We ran rVV10 on Nb2CAs MAX phase (P63/mmc) (remark: without LO-TO splitting) and found that its highest zone-center phonon frequency is 581 cm-1. When wurtzite cadmium selenide (P63mc) is calculated with revTPSS (remark: without LO-TO splitting), the highest zone-center phonon frequency is 178 cm-1. We ran r²SCAN+U on barium manganite (P63mc) (remark: without LO-TO splitting) and found that its highest zone-center phonon frequency is 667 cm-1. In experiments on it, the highest zone-centre phonon is 663 cm⁻¹ (polycrystal, 300 K, infrared reflectivity). We ran revPBE+D3 on fluorite cerium(IV) oxide (remark: without LO-TO splitting) and found that its highest zone-center phonon frequency is 430 cm-1. When CeO2 (Fm-3m) is measured, the highest zone-centre phonon is 464 cm⁻¹ (cubic fluorite, ceramic, 300 K, Raman scattering). When PbF2 (Fm-3m) is calculated with HSE06 (remark: without LO-TO splitting), the highest zone-center phonon frequency is 242 cm-1. As measured, PbF2 (Fm-3m) has a highest zone-centre phonon of 257 cm⁻¹ (300 K, Raman scattering). When layered LiCoO2 (R-3m) is calculated with PET-OMAD, harmonic, on a structure that the potential relaxed and DFT didn't (remark: without LO-TO splitting), the highest zone-center phonon frequency is 594 cm-1. In experiments on it, the highest zone-centre phonon is 595 cm⁻¹ (rhombohedral layered, Raman spectroscopy). We ran RPBE on vacancy-ordered double perovskite cesium hexaiodostannate(IV) (remark: without LO-TO splitting) and found that its highest zone-center phonon frequency is 143 cm-1. We ran PBEsol, harmonic, on the crystal relaxed again in that on 211 MAX phase Ta2AlC (remark: without LO-TO splitting) and found that its highest zone-center phonon frequency is 681 cm-1.